Simulation summary

rhombohedral Ga2CdO4 (R3m, #160)
functional: MACE-MPA-0 (machine-learned potential)
remark: without LO-TO splitting
maximum zone-center phonon frequency (no LO-TO splitting): 663 cm^-1

zinc-blende ZnTe, (110)-plane biaxial strain: +1.5%, cell clamped out of plane
functional: GGA-PBEsol
remark: without LO-TO splitting
maximum zone-center phonon frequency (no LO-TO splitting): 173 cm^-1
experiment: unstrained ZnTe (F-43m): highest zone-centre phonon = 176.8 cm⁻¹ (inelastic neutron scattering at room temperature)

AlB2-type TiB2 (P6/mmm, #191)
functional: SevenNet-0 (machine-learned potential)
remark: without LO-TO splitting
maximum zone-center phonon frequency (no LO-TO splitting): 788 cm^-1

Cu2In2S3Se (C2), +0.5% uniaxial strain along [010]
functional: PET-OMAD-S+D3(BJ) (machine-learned potential)
remark: without LO-TO splitting
maximum zone-center phonon frequency (no LO-TO splitting): 324 cm^-1

monoclinic ReWNb2Zr2 (C2/m, #12)
functional: GGA-PBEsol
remark: without LO-TO splitting
maximum zone-center phonon frequency (no LO-TO splitting): 316 cm^-1

antifluorite K2O, -0.8% [111] uniaxial strain
functional: GGA-PBEsol
remark: without LO-TO splitting
maximum zone-center phonon frequency (no LO-TO splitting): 213 cm^-1

dhcp Co
functional: r²SCAN
remark: without LO-TO splitting
maximum zone-center phonon frequency (no LO-TO splitting): 242 cm^-1

tetragonal HgMgS2 (P4/mmm, #123)
functional: PET-OMat-S (machine-learned potential)
remark: without LO-TO splitting
maximum zone-center phonon frequency (no LO-TO splitting): 262 cm^-1

zinc-blende SiGe, ε_biax = +1% in the (001) plane
functional: r²SCAN
remark: without LO-TO splitting
maximum zone-center phonon frequency (no LO-TO splitting): 410 cm^-1
experiment: Si0.5Ge0.5 (diamond-type random alloy, Fd-3m): highest zone-centre phonon = 490 cm⁻¹ (film, 300 K, Raman scattering)

In4Sb3P (P-43m)
functional: GGA-PBEsol
remark: without LO-TO splitting
maximum zone-center phonon frequency (no LO-TO splitting): 274 cm^-1

Ga4PAs2Sb (Cm)
functional: PET-MAD-S 1.6+D3(BJ) (machine-learned potential)
remark: without LO-TO splitting
maximum zone-center phonon frequency (no LO-TO splitting): 347 cm^-1

sapphire (Al2O3), under 15 GPa
functional: rigid-ion Morse (force field)
remark: without LO-TO splitting
maximum zone-center phonon frequency (no LO-TO splitting): 981 cm^-1
experiment: Al2O3 (corundum, R-3c) at ambient pressure: highest zone-centre phonon = 751 cm⁻¹ (ceramic, Raman backscattering)

rhombohedral ZnCdSeTe (R3m, #160), (10-10)-plane biaxial strain: -3.6%, cell clamped out of plane
functional: Stillinger-Weber (force field)
remark: without LO-TO splitting
maximum zone-center phonon frequency (no LO-TO splitting): 316 cm^-1

tetragonal Ca2BaPAs (P4mm, #99)
functional: PET-OMat-S+D3(BJ) (machine-learned potential)
remark: without LO-TO splitting
maximum zone-center phonon frequency (no LO-TO splitting): 325 cm^-1

rhombohedral ScBPAs (R3m, #160)
functional: MACE-MPA-0 (machine-learned potential)
remark: without LO-TO splitting
maximum zone-center phonon frequency (no LO-TO splitting): 517 cm^-1

trigonal SnEuN2 (P3m1, #156)
functional: MACE-MPA-0 (machine-learned potential)
remark: without LO-TO splitting
maximum zone-center phonon frequency (no LO-TO splitting): 521 cm^-1